Sb₄Se₃Te₃ (1 1 0) surface (space group P-1, no. 2), slab thickness = 7.0 Å; DFT-PBEsol; mean distance to the nearest neighbour: 2.691 Å; distance between the film's outermost nuclei: 6.866 Å; shortest distance between two atoms: 2.556 Å
theta-tantalum nitride (11-20) surface, slab thickness = 4.4 Å; DFT-PBEsol; surface energy: 3.5 J/m²
gamma-nickel (1 1 1) surface, slab thickness = 6.0 Å; DFT-PBEsol; work function: 5.2 eV [expt.: work function = 5.22 eV (fcc, single crystal, (111) face, thermionic emission)]
hcp zinc (10-10) surface (space group P6₃/mmc, no. 194), slab thickness = 9.1 Å; DFT (LDA); density of states within about 0.4 eV of the Fermi level: 0.317 states/eV per atom
B1 lithium chloride (0 0 1) surface, slab thickness = 12.7 Å; DFT (LDA); electron affinity: 1.3 eV
chalcopyrite CdGeAs2 (space group I-42d), (110) surface, 4.3 Å film; DFT-r2SCAN; ionization potential: 5.5 eV
cotunnite hafnia; DFT-PBE; energy of formation: -3.4 eV per atom [expt.: HfO2 (phase not stated): formation enthalpy = -1113.7 kJ/mol]
Pd₂SbHg (space group Fm-3m, no. 225); DFT (LDA); lattice constant a: 6.525 Å
PtNi (11-20) surface (space group P-6m2, no. 187), slab thickness = 8.0 Å; DFT-r2SCAN; net moment: 0.7 μB per atom
B3NP2 (space group Imm2), (100) surface, 9.0 Å film; DFT-r2SCAN; electron affinity: 4.5 eV
MnP-type iridium monosilicide (1 0 0) surface, slab thickness = 11.1 Å; DFT-r2SCAN; work function: 5.0 eV [expt.: IrSi (Pnma): work function = 5.08 eV (photoemission in UHV)]
Zr4Co7Ge6 (space group Im-3m), Ta substituting for Zr, 1 in 8; rev-vdW-DF2 (remark: doubtful: it includes the strain energy of another functional's geometry); substitution energy: 1.4 eV
lead scandium tantalate (Pb₂ScTaO₆) (space group Amm2, no. 38); DFT-PBE; lattice constant a: 8.183 Å; lattice constant b: 5.849 Å; lattice constant c: 5.950 Å
In₂SeS (space group R3m, no. 160), iodine dopant on a selenium site, 1 out of 7; MACE-MPA-0+D3(BJ) (machine-learned potential); substitution energy: -0.1 eV
alumotantite (aluminum tantalate), (0 1 0) surface plane, slab thickness = 11.3 Å; DFT-PBE; ionization potential: 7.1 eV
rhombohedral bismuth (11-20) surface (space group R-3m, no. 166), slab thickness = 6.9 Å; DFT-PBE; electron affinity: 4.3 eV
N-phase sodium niobate (11-20) surface, slab thickness = 8.2 Å; DFT-PBEsol; surface energy: 1.0 J/m²
Ga2Al2AsP3 (space group Fmm2); DFT-r2SCAN; volume: 21 Å³ per atom
Sn₂Au (1 0 0) surface (space group Pbca, no. 61), slab thickness = 7.1 Å; DFT-PBE; surface energy: 0.5 J/m²
Zn₃Cd₂MgO₆ (space group P31m, no. 157); DFT (LDA); mean electron mass: 0.12 electron masses
NbSeSBr₂ (space group C2/m, no. 12), phosphorus dopant on a sulfur site, 1 out of 6; PBE+D3(BJ); lattice constant a: 6.577 Å; lattice constant b: 11.63 Å; lattice constant c: 6.776 Å; mean distance from the doped site to its nearest neighbour: 2.225 Å; change in volume per atom: -0.094 %
GaAlB2N4 (space group R3m), Cd substituting for Ga, 1 in 4; DFT-PBEsol (remark: doubtful); net spin moment of the cell: 0.357 μB; largest spin moment on one atom: 0.072 μB
SnHfSe₃Te (space group P3m1, no. 156), chlorine dopant on a selenium site (site 1 of 3), 8.33% Cl-doped; PBE+D3(BJ); lattice constant a: 3.827 Å; lattice constant c: 12.44 Å; mean distance from the doped site to its 3 nearest neighbours: 2.808 Å; change in volume per atom: 0.673 %
Al₄CoRu (11-20) surface (space group R-3m, no. 166), slab thickness = 6.1 Å; MS2 (remark: doubtful: it includes the strain energy of another functional's geometry); surface energy: 1.7 J/m²